First-principles data

| formula | space group | system | theory | remark | formation energy [eV per atom] | lab value |
|---|---|---|---|---|---|---|
| monoclinic MgK2SiTeSe3 | Cm, No. 8 | - | PET-OMat-S (machine-learned potential) | - | -0.94 | - |
| KIBr2 | R-3m | - | DFT-HSE06 | - | -1.07 | - |
| TiV3Pb2Ge2 | P3m1 | - | DFT-r2SCAN | - | 0.07 | - |
| MgCdHg2Te4 | R3m | - | PET-MAD-S 1.6+D3(BJ) (machine-learned potential) | - | -0.50 | - |
| orthorhombic Zr2MnCu | Immm, No. 71 | - | optB88-vdW | doubtful: it includes the strain energy of another functional's geometry | -0.13 | - |
| rhombohedral SnIn2Se4 | R3m, No. 160 | R3m atomic arrangement with 30% mixed pairs | r2SCAN+rVV10 | - | -0.59 | - |
| α-Bi2SeO5 | Aem2, No. 39 | - | r2SCAN+D3(BJ) | - | -1.23 | formation enthalpy = -884.5 kJ/mol (298.15 K, determinations scatter widely, none recommended, decomposition vapour pressure) |
| orthorhombic BaNi2Si | Pmmn, No. 59 | - | DFT-PBEsol | - | -0.47 | - |
| Rb2Na3Br5 | C2/m | - | DFT (LDA) | doubtful: it includes the strain energy of another functional's geometry | -1.85 | - |
| tetragonal Pd2AgGe | P4/mmm, No. 123 | - | PBEsol+SOC | doubtful: it includes the strain energy of another functional's geometry | -0.24 | - |
| monoclinic Ag3PTe2S2 | Pc, No. 7 | - | DFT-r2SCAN | doubtful: it includes the strain energy of another functional's geometry | -0.11 | - |
| tetragonal MgNiN | P4/mmm, No. 123 | - | vdW-DF2 | - | -0.59 | - |
| hexagonal ordered Ga0.5Al0.5Se | P-6m2, No. 187 | - | SCAN+rVV10 | - | -0.71 | - |
| D019 Co3Mo | - | - | AM05 | - | -0.08 | formation enthalpy = -21.2 kJ/mol (298 K, solid-electrolyte emf data) |
| orthorhombic In2SnSe | Pmn21, No. 31 | - | AM05 | doubtful: it includes the strain energy of another functional's geometry | -0.18 | - |
| monoclinic MgBePb4S6 | Cm, No. 8 | - | revTPSS | doubtful: it includes the strain energy of another functional's geometry | -0.69 | - |
| orthorhombic ZnNiO2 | Pmmm, No. 47 | - | DFT-HSE06 | - | -1.44 | - |
| KAlSeS | P1 | - | DFT-r2SCAN | - | -1.41 | - |
| TiPtSe2Te2 | P3m1 | - | rev-vdW-DF2 | - | -0.62 | - |
| tetragonal Hg2SiTe4 | I-42m, No. 121 | - | SG4 | - | -0.07 | - |
| rhombohedral Cr2GaN | R3m, No. 160 | moments aligned ferromagnetically | SOGGA | - | -0.43 | - |
| monoclinic ordered Cs0.5Rb0.5O | C2, No. 5 | C2 atomic arrangement with 62% mixed pairs | DFT-PBEsol | - | -1.10 | - |
| Co4PdCu | P-6 | - | DFT-r2SCAN | - | 0.08 | - |
| monoclinic V4Mn5O12 | C2/c, No. 15 | - | DFT-PBEsol | - | -1.89 | - |
| orthorhombic Ir3Pt9Al4 | Amm2, No. 38 | - | SevenNet-l3i5 (machine-learned potential) | - | -0.63 | - |
| LiIn2S3I | Cm | - | DFT-HSE06 | - | -0.87 | - |
| monoclinic ordered As4Se0.5S2.5 | C2/m, No. 12 | - | r2SCAN+D3(BJ) | - | -0.07 | - |
| tetragonal AgCu4 | P42/m, No. 84 | - | MACE-MPA-0 (machine-learned potential) | - | 0.07 | - |
| Hf5Se3S | Cm | - | SCAN | doubtful: it includes the strain energy of another functional's geometry | -1.08 | - |
| orthorhombic C3Te2 | Cmce, No. 64 | - | DFT (LDA) | doubtful: it includes the strain energy of another functional's geometry | 1.24 | - |
| orthorhombic RhSbS | Pmn21, No. 31 | - | WC | doubtful: it includes the strain energy of another functional's geometry | -0.60 | - |
| NbVN2 | Pmm2 | - | DFT-r2SCAN | - | -1.31 | - |